A thin (001)-oriented layer of Ti5MoMn6 (around 12 Å thick, {110} surface in the parent cubic setting, substitutional Nb on the outermost Ti sites) was studied in DFT (PBEsol), where its near-Fermi-level density of states (DOS, window half-width ≈ 0.2 eV) equals 0.842 states/eV per atom, its spin polarisation near the Fermi level equals -21.92 % and its maximum atom-resolved spin moment equals 1.530 μB.
Within SOGGA, orthorhombic Au2Ag3Cu2 [Cmmm] is found to have a near-Fermi-level density of states (DOS, window half-width ≈ 0.2 eV) of 0.291 states/eV per atom.
the (110) cubic TiCoNiZn surface [F-43m] (film thickness 10.2 Å) was studied in DFT (LDA), where its near-Fermi-level density of states (DOS, window half-width ≈ 0.2 eV) equals 0.711 states/eV per atom.
Within HISS, the (110) tetragonal HfZrGa2 surface [I41md] (film thickness 5.4 Å) is found to have a near-Fermi-level density of states (DOS, window half-width ≈ 0.2 eV) of 0.577 states/eV per atom.
Within DFT (r2SCAN), the (010) orthorhombic Sr3InAlSi2 surface [Imm2] (film thickness 4.8 Å) is found to have a near-Fermi-level density of states (DOS, window half-width ≈ 0.2 eV) of 0.893 states/eV per atom.
Within hybrid DFT (HSE06), hexagonal DyCuAl [P-62m] is found to have a near-Fermi-level density of states (DOS, window half-width ≈ 0.2 eV) of 0.452 states/eV per atom, a spin polarisation near the Fermi level of -3.51 % and a maximum atom-resolved spin moment of 5.092 μB.
Within DFT (PBEsol), the (100) tetragonal YZnSn2 surface [P4/nmm] (film thickness 8.6 Å) is found to have a near-Fermi-level density of states (DOS, window half-width ≈ 0.2 eV) of 0.531 states/eV per atom.
the (010) monoclinic Sc3Ta2NbC6 surface [C2/m] (film thickness 14.3 Å) was studied in DFT (r2SCAN), where its near-Fermi-level density of states (DOS, window half-width ≈ 0.2 eV) equals 0.219 states/eV per atom.
Within DFT (PBEsol), the (100) orthorhombic WCrB surface [Immm] (film thickness 7.6 Å) is found to have a near-Fermi-level density of states (DOS, window half-width ≈ 0.2 eV) of 0.763 states/eV per atom.
tetragonal BaMgAu2Ga [I-4m2] was studied in vdW-DF-C09, where its near-Fermi-level density of states (DOS, window half-width ≈ 0.2 eV) equals 0.496 states/eV per atom.
the (001) tetragonal Hf4TaN4 surface [I4/m] (film thickness 9.1 Å) was studied in DFT (r2SCAN), where its near-Fermi-level density of states (DOS, window half-width ≈ 0.2 eV) equals 0.279 states/eV per atom.
tetragonal W3Si4 [I4/mmm] was studied in BLYP, where its near-Fermi-level density of states (DOS, window half-width ≈ 0.2 eV) equals 0.186 states/eV per atom.
tetragonal Ta5Nb4Pt [P4/mmm] was studied in DFT (PBEsol), where its near-Fermi-level density of states (DOS, window half-width ≈ 0.2 eV) equals 1.064 states/eV per atom.
orthorhombic Cs2PdAuO4 [Amm2] was studied in DFT (PBEsol), where its near-Fermi-level density of states (DOS, window half-width ≈ 0.2 eV) equals 0.725 states/eV per atom, its arithmetic mean of the Voigt and Reuss shear moduli equals 10.88 GPa, its Hill-averaged Young's modulus equals 29.04 GPa, its Poisson's ratio (Hill) equals 0.334, its speed of sound (longitudinal, polycrystalline) equals 2.815 km s⁻¹ and its isotropic aggregate VS equals 1.404 km s⁻¹.
Within r2SCAN+SOC, tetragonal CaLa4Au5 [P4/mmm] is found to have a near-Fermi-level density of states (DOS, window half-width ≈ 0.2 eV) of 0.708 states/eV per atom.
Within HISS, a thin (001)-oriented layer of TaV5W6 (around 13 Å thick, {110} surface in the parent cubic setting, substitutional Nb on the outermost V sites) is found to have a near-Fermi-level density of states (DOS, window half-width ≈ 0.2 eV) of 0.591 states/eV per atom.
the (100) tetragonal CaPd4In2 surface [I4/mcm] (film thickness 7.9 Å) was studied in DFT (PBEsol) (remark: doubtful), where its near-Fermi-level density of states (DOS, window half-width ≈ 0.2 eV) equals 0.481 states/eV per atom.
The (11-20) surface of CaZrP2 [R3m] (9.4 Å film) was studied in DFT (LDA), where its near-Fermi-level density of states (DOS, window half-width ≈ 0.2 eV) equals 0.253 states/eV per atom.
Within r2SCAN+SOC, the (110) orthorhombic LuAlSi surface [Cmcm] (film thickness 14.7 Å) is found to have a near-Fermi-level density of states (DOS, window half-width ≈ 0.2 eV) of 0.384 states/eV per atom.
The (11-20) surface of Hf4GeC2Bi [P-6m2] (6.7 Å film) was studied in HISS, where its near-Fermi-level density of states (DOS, window half-width ≈ 0.2 eV) equals 0.321 states/eV per atom.
the (010) orthorhombic Y3Pt2Si3 surface [Cmcm] (film thickness 10.3 Å) was studied in DFT (PBEsol), where its near-Fermi-level density of states (DOS, window half-width ≈ 0.2 eV) equals 0.460 states/eV per atom.
tetragonal LaRu2SiAs [I4mm] was studied in hybrid DFT (HSE06), where its near-Fermi-level density of states (DOS, window half-width ≈ 0.2 eV) equals 0.339 states/eV per atom.
Within DFT (r2SCAN), cubic MnRu2Sn [Fm-3m] (remark: not the ground state) is found to have a near-Fermi-level density of states (DOS, window half-width ≈ 0.2 eV) of 0.788 states/eV per atom, an average band velocity magnitude at EF of 3.091 10⁵ m/s, a spin polarisation near the Fermi level of 83.83 % and a maximum atom-resolved spin moment of 3.607 μB. As measured, MnRu2Sn (Fm-3m) has an ordered moment of 3.4 μB (for Mn, 15 K, neutron powder diffraction).
Within HSEsol, a thin (101)-oriented layer of Rh5Al (~11 Å slab cut parallel to the {331} planes of the cubic parent structure) is found to have a near-Fermi-level density of states (DOS, window half-width ≈ 0.2 eV) of 0.756 states/eV per atom.